Simulation summary

PBEsol gives Pb5 Sr1 Te6 (C2/m, monoclinic) a calculated smallest valence-to-conduction band gap at the same k-point of 0.992 eV.

r²SCAN+rVV10 predicts that Hf4 In1 Ni4 Sb2 Tl1 (I-4, tetragonal) (cell parameters taken from Hf4Pt4TlInSb2) has a calculated smallest valence-to-conduction band gap at the same k-point of 0.336 eV.

HSE06+D3 gives MoF6 (P-31m) (at 1 GPa) a calculated smallest valence-to-conduction band gap at the same k-point of 6.057 eV.

r²SCANh gives Li2AgF3 (P-3m1) a calculated smallest valence-to-conduction band gap at the same k-point of 3.822 eV and a median optical excitation energy of 11.91 eV.

HSE06+D3(BJ) predicts that C22H12S2 (P1, triclinic) has a calculated smallest valence-to-conduction band gap at the same k-point of 1.797 eV and a harmonic average of the effective mass of holes over crystal directions of 1.948 m_0.

HSE06 predicts that CsIF2 (P63/mmc) has a calculated smallest valence-to-conduction band gap at the same k-point of 3.914 eV, a single-crystal elastic constant C11 of 15.57 GPa, a single-crystal elastic constant C12 of 8.06 GPa, a single-crystal elastic constant C13 of 9.46 GPa, a single-crystal elastic constant C33 of 16.13 GPa and a single-crystal elastic constant C44 of -0.29 GPa.

In experiments on YTaN2O (alloy, Pnma) at ambient pressure, the band gap is 2.1 eV (diffuse reflectance). revPBE0 gives YTaN2O (Pmc21) (at 20 GPa) a calculated smallest valence-to-conduction band gap at the same k-point of 3.098 eV.

SCAN0 gives Na2CN2 (C2/m) (+1% biaxial strain in the (001) plane) (remark: doubtful: the differences between the cells may be largely numerical noise or rounding) a calculated smallest valence-to-conduction band gap at the same k-point of 5.352 eV.

HSE06 gives Cd4 Pb1 Te5 (R3m, rhombohedral) a calculated smallest valence-to-conduction band gap at the same k-point of 1.639 eV.

RS-DDH predicts that Al2 Ga3 In1 N6 (C222, orthorhombic) has a calculated smallest valence-to-conduction band gap at the same k-point of 3.174 eV.

r²SCAN0 predicts that Al3 Ca3 Nb1 O14 Sn2 (P321, trigonal) has a calculated smallest valence-to-conduction band gap at the same k-point of 5.974 eV.

PBEsol predicts that Mg4 S2 Se1 Te1 (P3m1, trigonal) has a calculated smallest valence-to-conduction band gap at the same k-point of 1.364 eV.

SCAN gives Pb3 S3 Sn1 Te1 (Amm2, orthorhombic) (remark: doubtful: the gap is so narrow that the bands may be crossed or inverted) a calculated smallest valence-to-conduction band gap at the same k-point of 0.166 eV.

HSE06 predicts that Pb2SnS2Te (P-3m1) has a calculated smallest valence-to-conduction band gap at the same k-point of 0.597 eV.

MN12-SX predicts that Al6Si5 (R-3c) (+2% uniaxial strain along [0001]) has a calculated smallest valence-to-conduction band gap at the same k-point of 1.213 eV and a harmonic average of the effective mass of holes over crystal directions of 0.387 m_0.

MVS predicts that Be1 Cd1 Hg1 Se3 (P3m1, trigonal) (+1% equibiaxial strain in (0001), other strain components zero) has a calculated smallest valence-to-conduction band gap at the same k-point of 1.663 eV.

SOGGA11-X predicts that Au2Al2GeO6 (C2/m) has a calculated smallest valence-to-conduction band gap at the same k-point of 3.848 eV.

r2SCAN gives Ag2 S3 Si1 (P2_1/c, monoclinic) (uniaxially strained by +2% along [010]) a calculated smallest valence-to-conduction band gap at the same k-point of 1.985 eV.

HSE06 gives Ga1 In1 P1 Sb1 (P222_1, orthorhombic) a calculated smallest valence-to-conduction band gap at the same k-point of 0.445 eV.

HSE06 predicts that Ge4Sn2S3Te3 (P3m1) has a calculated smallest valence-to-conduction band gap at the same k-point of 0.755 eV.

TPSSh predicts that Bi3SbS2Te4 (R3m) has a calculated smallest valence-to-conduction band gap at the same k-point of 1.065 eV.

HSE06 gives Hf1 S6 Se2 Sn3 (C2, monoclinic) (cell parameters taken from TiSn3S6Se2) a calculated smallest valence-to-conduction band gap at the same k-point of 0.898 eV.

HSE06 predicts that Pb5 Sn1 Te7 Zn1 (R3m, rhombohedral) has a calculated smallest valence-to-conduction band gap at the same k-point of 0.938 eV.

M08-HX gives Cd4 Hg2 Se1 Te5 (Cm, monoclinic) a calculated smallest valence-to-conduction band gap at the same k-point of 3.107 eV.